Simulation summary

[PET-MAD-S 1.6 (machine-learned potential)] Rb2Sn2H5Br (P4/mmm): volume = 21.8 Å³/atom
[rev-vdW-DF2] SnS (R3m, #160): volume = 24.6 Å³/atom; vs measured: SnS (Pnma): volume 24.19 Å³/atom (diffraction)